First-principles data

| Formula | Symmetry | expt. | Functional | Enthalpy of formation [eV per atom] |
|---|---|---|---|---|
| LuHfHO3 | Pc | - | r2SCAN | -3.1 |
| LiYS2 | C2/m | - | HSE06 | -2.0 |
| LaZn5 | P6/mmm, no. 191 | formation enthalpy -188 kJ/mol (give or take 0.039, at 298 K, by solution calorimetry in tin) | r2SCAN | -0.3 |
| LiNd2WO6 | P2_1/c, no. 14 | - | PBE | -2.7 |